Calculated properties

Calculations on Si2CGe (P3m1) with DFT-PBEsol (remark: without LO-TO splitting) yield a highest phonon wavenumber at q = 0 (without LO–TO splitting) of 705 cm-1.
With PET-MAD-S 1.6 (machine-learned potential), we obtain for PdHf2 (Fm-3m) (remark: without LO-TO splitting) a highest phonon wavenumber at q = 0 (without LO–TO splitting) of 165 cm-1.
Calculations on CuGe4Se3Te2 (R3m) with PET-OMAD-S (machine-learned potential) (remark: without LO-TO splitting) yield a highest phonon wavenumber at q = 0 (without LO–TO splitting) of 179 cm-1.
Calculations on WTaGeSi3 (P4mm) with SevenNet-l3i5 (machine-learned potential) (remark: without LO-TO splitting) yield a highest phonon wavenumber at q = 0 (without LO–TO splitting) of 429 cm-1.
Calculations on ZrRu3C (Pm-3m) with DFT-PBE (remark: without LO-TO splitting) yield a highest phonon wavenumber at q = 0 (without LO–TO splitting) of 528 cm-1.
When unstrained AlP (F-43m) is measured, the zone-centre TO phonon is 54.6 meV (300 K). With DFT-PBEsol, we obtain for zinc-blende AlP ((110)-plane biaxial strain: +1%) (remark: without LO-TO splitting) a highest phonon wavenumber at q = 0 (without LO–TO splitting) of 428 cm-1.
Calculations on ordered InP0.8As0.2 (R3m) with DFT-PBEsol (remark: without LO-TO splitting) yield a highest phonon wavenumber at q = 0 (without LO–TO splitting) of 326 cm-1.
Experiment gives Si3N4 (P63/m) a highest zone-centre phonon of 1047 cm⁻¹ (Raman). With PET-MAD-S 1.6 (machine-learned potential), we obtain for beta-Si3N4 (remark: without LO-TO splitting) a highest phonon wavenumber at q = 0 (without LO–TO splitting) of 1044 cm-1.
Experiment gives InN (F-43m) a highest zone-centre phonon of 457 cm⁻¹ (film, Raman scattering). With DFT-PBEsol, we obtain for rock-salt InN (under uniaxial strain of +1.5% in the [001] direction) (remark: without LO-TO splitting) a highest phonon wavenumber at q = 0 (without LO–TO splitting) of 294 cm-1.
Calculations on ordered Ta0.5Nb0.5Ge (R-3m) with MACE-MPA-0 (machine-learned potential) (remark: without LO-TO splitting) yield a highest phonon wavenumber at q = 0 (without LO–TO splitting) of 220 cm-1.
With DFT-PBEsol, we obtain for YInN2 (P4/mmm) (remark: without LO-TO splitting) a highest phonon wavenumber at q = 0 (without LO–TO splitting) of 463 cm-1.
With PET-OMat-S (machine-learned potential), we obtain for NbBPb2 (R3m) (remark: doubtful: it relaxed to a cell whose proportions differ from the given one's by over 8%; without LO-TO splitting) a highest phonon wavenumber at q = 0 (without LO–TO splitting) of 437 cm-1.
In experiments on GaS (P63/mmc), the highest zone-centre phonon is 359 cm⁻¹ (layered hexagonal, Raman spectroscopy). With PET-MAD-S 1.6+D3(BJ) (machine-learned potential), we obtain for 2H-GaS (remark: without LO-TO splitting) a highest phonon wavenumber at q = 0 (without LO–TO splitting) of 366 cm-1.
Calculations on hexagonal close-packed Ir ((0001)-plane biaxial strain: +2%) with PET-MAD-S 1.6 (machine-learned potential) (remark: without LO-TO splitting) yield a highest phonon wavenumber at q = 0 (without LO–TO splitting) of 205 cm-1.
With SevenNet-0 (machine-learned potential), we obtain for SnSiO4 (C2) (remark: without LO-TO splitting) a highest phonon wavenumber at q = 0 (without LO–TO splitting) of 1059 cm-1.
With DFT-PBEsol, we obtain for RbKAl2F8 (Cmmm) (remark: without LO-TO splitting) a highest phonon wavenumber at q = 0 (without LO–TO splitting) of 653 cm-1.
With MACE-MPA-0 (machine-learned potential), we obtain for Bi2ScAlO6 (P4/mmm) (remark: without LO-TO splitting) a highest phonon wavenumber at q = 0 (without LO–TO splitting) of 700 cm-1.
In experiments on ZrGeO4 (I41/a), the highest zone-centre phonon is 802 cm⁻¹ (powder, Raman spectroscopy). Calculations on ZrGeO4 (Cmmm) with DFT-PBE (remark: without LO-TO splitting) yield a highest phonon wavenumber at q = 0 (without LO–TO splitting) of 756 cm-1.
Calculations on Ca2TlTaO6 (P4/mmm) with r2SCAN+D3(BJ) (remark: without LO-TO splitting) yield a highest phonon wavenumber at q = 0 (without LO–TO splitting) of 837 cm-1.
Calculations on SiGe5 (I-4m2) (pressurized to 1.5 GPa) with GFN1-xTB (tight binding) (remark: without LO-TO splitting) yield a highest phonon wavenumber at q = 0 (without LO–TO splitting) of 328 cm-1.
Calculations on B2 LaMg (Pm-3m) with DFT-PBEsol (remark: without LO-TO splitting) yield a highest phonon wavenumber at q = 0 (without LO–TO splitting) of 204 cm-1.
With DFT-PBE, we obtain for ordered Si0.125Ge0.875 (Amm2) (uniaxial [010] strain of +2%, laterally clamped) (remark: without LO-TO splitting) a highest phonon wavenumber at q = 0 (without LO–TO splitting) of 362 cm-1.
Calculations on ScTlS2 (P63/mmc) ((10-10)-plane biaxial strain: +1%) with DFT (r2SCAN) (remark: without LO-TO splitting) yield a highest phonon wavenumber at q = 0 (without LO–TO splitting) of 365 cm-1.
With MS2, we obtain for HfNiSn half-Heusler (remark: without LO-TO splitting) a highest phonon wavenumber at q = 0 (without LO–TO splitting) of 236 cm-1.